Calculated properties

compound, space group, system, theory, result, experiment
ZnGaAlTiN₄, No. 7, -, DFT (r2SCAN), mass density 4.83 g/cc; formation energy with respect to competing phases 25 meV atom⁻¹; cohesive energy of the solid 5.05 eV per atom, -
Li3GdN2, Ia-3, (111) surface, r2SCAN+rVV10, surface energy σ 1.10 J/m², -
CsAlGeO₄, No. 33, -, hybrid DFT (HSE06), computed E_gap 5.75 eV, -
LiMnPd14S16, Cm, -, hybrid DFT (HSE06), computed E_gap 0.19 eV, -
HfSn2O6, Pmmm, -, DFT (r2SCAN), formation energy per atom -2.50 eV per atom, -
SnNbO₃F, No. 14, -, r2SCAN+rVV10, mass density 5.56 g/cc; cohesive energy of the solid 5.86 eV per atom, -
CsBO₂, No. 62, -, r2SCAN+rVV10, formation energy per atom -2.43 eV per atom, "CsBO2 (R-3c): formation enthalpy -972 kJ/mol, or -2.519 eV/atom (298 K)"
KNaNb₂Te₄, No. 164, -, r2SCAN+rVV10, total magnetic moment per atom 0.00 μ_B/atom, -
Mg₁₀Ni₃O₁₆, No. 12, NM calculation, hybrid DFT (HSE06), computed E_gap 3.14 eV, -
ScZr₃C₂, No. 164, dilute limit of O doping, DFT (r2SCAN), ΔH_sol(O on C site) -6.85 eV; enthalpy of solution of O substituting for C at the solubility limit -0.27 eV; misfit volume of substitutional oxygen on the carbon sublattice -5.7 Å^3, -
CaTb₂S₄, No. 122, -, DFT (r2SCAN), volume per atom 21.1 Å³/atom, -
BaSrI₄, No. 19, -, r2SCAN+rVV10, formation energy per atom -2.00 eV per atom, -
Pd₃PtAs₈, No. 148, hydrogen interstitial (Hᵢ), r2SCAN+rVV10, binding energy (BE) of one additional H atom -1.00 eV; partial atomic volume of a single added H atom 8.4 Å^3; change in total cell magnetisation on addition of one hydrogen atom 0.00 μ_B, -
alpha-Mg₃Sb₂, -, -, DFT (r2SCAN), shear modulus G 19 GPa; E 51 GPa, "shear modulus 15.7 GPa (resonant ultrasound spectroscopy), Young's modulus 41 GPa (approximate value)"
Li₃MgTaO₅, No. 2, neutral tantalum monovacancy (V_Ta), DFT (r2SCAN), vacancy-induced change in total magnetic moment 1 μ_B, -
PdRuSbTe3, P21, (100) surface, r2SCAN+rVV10, surface energy σ 0.80 J/m², -
In₉Sn₇OTe₁₅, No. 160, -, r2SCAN+rVV10, formation energy per atom -0.35 eV per atom, -
CsSc₁₀Te₁₂, No. 147, -, DFT (r2SCAN), formation energy per atom -1.40 eV per atom, -
BaThSb₂, No. 166, -, r2SCAN+rVV10, mass density 6.79 g/cc; cohesive energy of the solid 4.81 eV per atom, -
Zn(OH)F (001) surface, No. 62, -, DFT (r2SCAN), VBM depth below vacuum 6.35 eV, -
La₄AsN₃, No. 59, -, DFT (r2SCAN), formation energy per atom -1.52 eV per atom, -
Cr₄AlB₅, No. 63, -, DFT (r2SCAN), volume per atom 8.6 Å³/atom, -
MgIn₃SiAs₄P, No. 21, -, DFT (r2SCAN), mass density 4.70 g/cc; formation energy with respect to competing phases 30 meV atom⁻¹; cohesive energy of the solid 3.24 eV per atom, -
PbO (211) surface, No. 204, -, DFT (r2SCAN), surface energy σ 0.25 J/m², -